hexagonal TiZn [P-6m2]
functional: PW91
remark: doubtful: it includes the strain energy of another functional's geometry
E − E(CsCl-type): 170.3 meV per atom

monoclinic CdNiCl₄ [C2/m]
functional: DFT (LDA)
bulk elastic modulus: 36 GPa

Co₂AsI, nanosheet
functional: hybrid DFT (HSE06)
remark: doubtful: this k-mesh is coarse for a metal
electron work function: 4.5 eV

Hg3ZnSe4 [P3m1]
functional: PET-OMAD-S (machine-learned potential)
bulk elastic modulus: 52 GPa

PbSnO₂, nanosheet, ε_biax = +0.8% in plane
functional: SevenNet-l3i5 (machine-learned potential)
strain energy E_s: 0.854 meV per atom
mean in-plane 2D stress (positive = tensile): 0.428 N/m

tetragonal MoN [I4/mmm]
functional: DFT (LDA)
formation energy: -0.7 eV atom⁻¹
experiment: MoN (phase not stated): formation enthalpy = -0.369 eV/atom

rhombohedral AgInTe₂ [R3m]
functional: DFT-PBE
N(E) within ~0.2 eV of E_F: 0.193 states/eV per atom
mean magnitude of the group velocity on the Fermi surface: 3.090 10⁵ m/s

rhombohedral double perovskite Ba₂BiTaO₆, ε_[1-100] = +2%, uniaxial
functional: HSE06@PBE
remark: doubtful: the cells may differ in a second way, such as a distortion that only some of them made, so their differences needn't come from the stated change
calculated minimum direct energy gap: 3.627 eV
experiment: Ba2BiTaO6 (R-3): band gap = 3.2 eV (film, 40 nm, optical absorption)

ZrTiVSi3 [Amm2]
functional: MS2
N(E) within ~0.2 eV of E_F: 0.411 states/eV per atom

β-tin Si
functional: DFT-PBEsol
remark: without LO-TO splitting
highest optical phonon frequency at Γ: 327 cm⁻¹
experiment: Si (Fd-3m): highest zone-centre phonon = 523 cm⁻¹ (298 K, Raman scattering)

triclinic LiBH₈O₇ [P-1]
functional: HSE06@PBE
calculated minimum direct energy gap: 6.377 eV

orthorhombic SnO [Pmn2₁]
functional: WC
remark: doubtful: it includes the strain energy of another functional's geometry
energy difference ΔE with respect to the P4/nmm phase: 92.32 meV per atom

B2 MgRh
functional: DFT-PBE
N(E) within ~0.2 eV of E_F: 0.594 states/eV per atom
mean magnitude of the group velocity on the Fermi surface: 6.215 10⁵ m/s

Cu [Fm-3m], +2.4% uniaxial strain along [111]
functional: CHGNet 0.3.0 (machine-learned potential)
atomic volume: 12 Å³ per atom
experiment: unstrained Cu (Fm-3m): volume = 11.58 Å³/atom (diffraction)

monoclinic ordered Cd₀.₇₅Zn₀.₂₅S [Cm], ε_[100] = +2.4%, uniaxial
functional: optB88-vdW
electron band mass: 0.13 m0

RbNb2O5 [Cmmm], -0.75% biaxial strain in the (001) plane
functional: DFT (r2SCAN)
atomic volume: 13 Å³ per atom

hexagonal close-packed Pt
functional: PET-OMat-S (machine-learned potential)
remark: without LO-TO splitting
highest optical phonon frequency at Γ: 179 cm⁻¹

hexagonal SnO₂ [P6₂22], pressure: 4 GPa
functional: PBE0@PBE
calculated minimum direct energy gap: 4.665 eV
experiment: SnO2 (tetragonal, P42/mnm) at ambient pressure: band gap = 3.6 eV

BaAl2Te4 [I422]
functional: DFT-PBEsol
atomic volume: 34 Å³ per atom
experiment: BaAl2Te4 (P4/nbm): volume = 34.77 Å³/atom (diffraction)

cubic Cs₂CuInCl₆ [Fm-3m]
functional: PW91
calculated band gap: 0.0 eV

tetragonal Y₂Sc₄InN₇ [I4mm]
functional: DFT-PBEsol
remark: without LO-TO splitting
highest optical phonon frequency at Γ: 641 cm⁻¹

PtCo3Ti2Si2 [Pm]
functional: PET-OMat-S (machine-learned potential)
VRH shear modulus G: 39.82 GPa
isotropic Young's modulus in the Voigt–Reuss–Hill (VRH) scheme: 110.2 GPa
Hill-averaged Poisson ratio: 0.384
longitudinal sound velocity v_l (polycrystalline): 5.053 km/s
polycrystalline shear wave velocity: 2.192 km/s
Debye temperature (elastic): 312.6 K

hexagonal SbTaC₂ [P6₃mc], at the lattice parameters of SbVC₂
functional: DFT-PBE
mean nearest-neighbor separation: 2.076 Å
mean distance d_avg of the 4 nearest atoms from the Ta site: 2.062 Å

CaZnO2 [P3m1]
functional: DFT-PBE
atomic volume: 15 Å³ per atom

monoclinic AgCuCr₂Se₄ [Cm], (001) in-plane biaxial strain of +2%
functional: DFT (LDA)
maximum atom-resolved spin moment: 2.845 Bohr magnetons
strain energy E_s: 6.168 meV per atom
⟨σ_∥⟩ (tension positive): 2.676 GPa

monoclinic GeSn₂N₄ [P2₁/m]
functional: MACE-MPA-0 (machine-learned potential)
remark: without LO-TO splitting
highest optical phonon frequency at Γ: 747 cm⁻¹

rhombohedral Zr₂Ta₃C₅ [R-3m], (0001) in-plane biaxial strain of -3.6%
functional: DFT-PBEsol
atomic volume: 11 Å³ per atom

chalcopyrite CuGaSe₂
functional: rSCAN
atomic volume: 22 Å³ per atom
experiment: volume = 21.76 Å³/atom (293 K, diffraction)

monoclinic ordered In₀.₇₅Al₀.₂₅P [Cm]
functional: PET-OMat-S (machine-learned potential)
atomic volume: 25 Å³ per atom

trigonal YScV₂O₆ [P-3m1]
functional: DFT-PBE
magnetic moment: 0.3 μB/atom

orthorhombic ordered Cd₀.₅Mg₀.₅S₀.₇₅Te₀.₂₅ [Pmmm]
functional: DFT (LDA)
atomic volume: 20 Å³ per atom

orthorhombic FeSe [Cmme], pressure: 4 GPa
functional: rev-vdW-DF2
magnetic moment: 0.0 μB/atom